TaIr (Cmcm) was studied in rSCAN, where its volume equals 16.5 Å³ per atom. As measured, TaIr (Pmma) has a volume of 15.47 Å³/atom (diffraction).
NiTaP (P-6m2) was studied in PBEsol+DMFT, where its largest lasting moment of a d shell in the paramagnet equals 0.020 μB, its largest instantaneous moment of a d shell equals 0.982 μB and its mass enhancement of the quasiparticles equals 1.054.
ScZnSe₂ (P4/mmm) was studied in HISS, where its calculated band gap equals 0.00 eV.
ZnBeS₂ (P-4m2) (-1.5% uniaxial strain along [001]) was studied in mBEEF, where its energy relative to the unstrained cell equals 0.615 meV/atom and its uniaxial stress, positive in tension equals -0.845 GPa.
SnRbS₂F (P2₁/m) was studied in WC (remark: doubtful), where its hole mass (harmonic mean over directions) equals 2.519 m_e.
Within DFT-r2SCAN, Cu₂NiMn (I4/mmm) is found to have a density of 8.468 g/cm³, a mean distance to the nearest neighbour of 2.505 Å, a lattice constant a of 3.543 Å, a lattice constant c of 7.523 Å and a mean distance from the Ni site to its 12 nearest neighbours of 2.557 Å.
Within DFT-r2SCAN, CsKGaCl5 (Imm2) is found to have an electron effective mass of 0.66 electron masses.
Within PBEsol+D3(BJ)-ATM, mercurous iodide (I4/mmm) is found to have a volume of 34.8 Å³ per atom. In the lab, it shows a volume of 34.92 Å³/atom (150 K, diffraction).
Within MACE-MPA-0 (machine-learned potential), SrZnC2O6 (R-3) is found to have a bulk modulus of 83 GPa.
lithium gallium telluride (P3m1) was studied in r2SCAN+rVV10 (remark: without LO-TO splitting), where its highest zone-center phonon equals 446 cm⁻¹. Measurements on LiGaTe2 (I-42d) find a highest zone-centre phonon of 340 cm⁻¹ (Raman and infrared spectra).
CoCrN2 (P63mc) (on the lattice of CoMoN2) was studied in DFT-r2SCAN, where its lowest optical phonon at the zone centre (negative if imaginary) equals 70.18 cm⁻¹.
3R-TaSe2 (R3m) was studied in rVV10, where its volume equals 22.9 Å³ per atom. Experimentally, TaSe2 (P63/mmc) has a volume of 21.67 Å³/atom (diffraction).